First-principles data

Within PBEsol+DMFT, FeNi4 (Immm) is found to have a largest lasting moment of a d shell in the paramagnet of 2.386 μB and a largest instantaneous moment of a d shell of 2.674 μB.

Within LDA, Hg$_{5}$CdS$_{2}$Te$_{4}$ (P3m1, No. 156) (remark: doubtful: it includes the strain energy of another functional's geometry) is found to have an energy of formation of -0.18 eV per atom.

GaMo$_{3}$C$_{2}$ (P6$_{3}$/mmc, No. 194) (cell parameters taken from V$_{3}$GaC$_{2}$) was studied in r²SCAN+SOC, where its density of states within about 0.4 eV of the Fermi level equals 0.611 states/eV per atom.

AgSe (C2/m) was studied in GGA-PBEsol, where its computed band gap equals 0.00 eV.

Mo$_{2}$SiP (Pmn2$_{1}$, No. 31) was studied in GGA-PBEsol, where its volume equals 14.4 Å³ per atom.

Within LDA, La3In2Ga (P-3m1) is found to have a volume of 27.8 Å³ per atom.

Within HSE, SnCu$_{4}$Co (F-43m, No. 216) (remark: not the ground state) is found to have a volume of 14.0 Å³ per atom.

Within rev-vdW-DF2, GaPtZr (P6$_{3}$/mmc, No. 194) (+1.5% [11-20] uniaxial strain) is found to have a density of states within about 0.2 eV of the Fermi level of 0.517 states/eV per atom and a uniaxial stress, positive in tension of 3.022 GPa.

BiIn$_{2}$WO$_{8}$ (Cmmm, No. 65) was studied in PET-MAD-S 1.6 (machine-learned potential), where its bulk modulus equals 174 GPa.

Within LDA, ordered HgBr$_{1.5}$I$_{0.5}$ (Pmm2, No. 25) is found to have a volume of 32.6 Å³ per atom.

Within LDA, Ba$_{2}$N$_{2}$F (C2/c, No. 15) is found to have a density of states within about 0.2 eV of the Fermi level of 0.401 states/eV per atom.

RhTi (Cmmm, No. 65) was studied in GGA-PBEsol, where its volume equals 14.4 Å³ per atom. When RhTi (P4/mmm) is measured, the volume is 14.95 Å³/atom (diffraction).

Within r²SCAN, monoclinic HfO$_{2}$ (strained +3% in shear between [100] and [010]) is found to have an energy relative to the unstrained cell of 4.593 meV/atom and a shear stress of 4.244 GPa.

BiTi$_{2}$SbAs$_{2}$ (Cm, No. 8) was studied in r²SCAN+rVV10, where its volume equals 19.7 Å³ per atom.

Au2SiS3 (Cmc21) was studied in r²SCAN+D3(BJ)-ATM, where its hole mass (harmonic mean over directions) equals 0.636 m_e.

Al$_{2}$CS (I-42d, No. 122) was studied in PET-OMat-S+D3(BJ) (machine-learned potential) (remark: without LO-TO splitting), where its top optical phonon equals 768 cm⁻¹.

CrRh (Pmma) (at 6 GPa) was studied in BLYP, where its density of states within about 0.2 eV of the Fermi level equals 1.120 states/eV per atom and its mean Fermi velocity equals 3.285 10⁵ m/s.

Sr6Ca2N4Se (R3m) (+1.6% biaxial strain in the (0001) plane) was studied in GGA-PBEsol, where its energy relative to the unstrained cell equals 3.030 meV/atom and its mean in-plane stress, positive in tension equals 1.140 GPa.

Within rev-vdW-DF2, AuCu$_{5}$ (C2/m, No. 12) (remark: doubtful: it includes the strain energy of another functional's geometry) is found to have an energy of formation of 0.00 eV per atom.

Within r²SCAN+D3(BJ), BaSeSO$_{6}$ (R3, No. 146) (+0.8% (0001) biaxial strain) is found to have a computed band gap of 4.28 eV.

Within HSE, ordered Mg$_{0.5}$Hg$_{0.25}$Zn$_{0.25}$S (P3m1, No. 156) (at a pressure of 4 GPa) is found to have a computed band gap of 2.29 eV.

Within vdW-DF3-opt1, AlRbBr$_{6}$ (P1, No. 1) is found to have an energy of formation of -1.34 eV per atom.

Within HISS+SOC, white tin (Sn) is found to have a density of states within about 0.2 eV of the Fermi level of 0.402 states/eV per atom and a mean Fermi velocity of 14.43 10⁵ m/s.

CrNb$_{6}$ (C2/m, No. 12) was studied in optB86b-vdW, where its density of states within about 0.2 eV of the Fermi level equals 1.274 states/eV per atom.

ZrO2 (P42/nmc) (+1% biaxial strain in the (100) plane) was studied in DD-r²SCANH, where its computed smallest direct gap equals 6.278 eV. When ZrO2 (tetragonal, P42/nmc) is measured, the smallest direct gap is 5.87 eV (film, nanostructure, 5 nm layers in Al2O3 nanolaminate, Al2O3 absorption subtracted, optical transmission and reflection).

ordered Ba$_{1.5}$Sr$_{0.5}$HfSe$_{2}$S$_{2}$ (P1, No. 1) was studied in r²SCAN, where its energy of formation equals -2.06 eV per atom.

Within MS1, NbAuB (P-62m) (remark: doubtful: it includes the strain energy of another functional's geometry) is found to have an energy of formation of -0.03 eV per atom.

Within optPBE-vdW, BaAuNaTeSe (P2, No. 3) is found to have a longitudinal speed of sound in a polycrystal of 2.569 km/s, a transverse speed of sound in a polycrystal of 1.222 km/s and an elastic Debye temperature of 126.9 K.

Pb4CdTe5 (I4/mmm) was studied in r²SCAN+rVV10 (remark: doubtful: it includes the strain energy of another functional's geometry), where its energy of formation equals -0.47 eV per atom.

corundum-type V$_{2}$O$_{3}$ (R-3c, No. 167) was studied in r²SCAN, where its volume equals 10.0 Å³ per atom. When it is measured, the volume is 9.88 Å³/atom (diffraction).

Within WC, Li$_{2}$CsF$_{3}$ (Immm, No. 71) is found to have a volume of 13.2 Å³ per atom.

ordered Zr$_{0.5}$Ti$_{0.5}$W$_{2}$Mo$_{3}$ (C2/m, No. 12) was studied in PET-OMat-S (machine-learned potential) (remark: without LO-TO splitting), where its top optical phonon equals 278 cm⁻¹.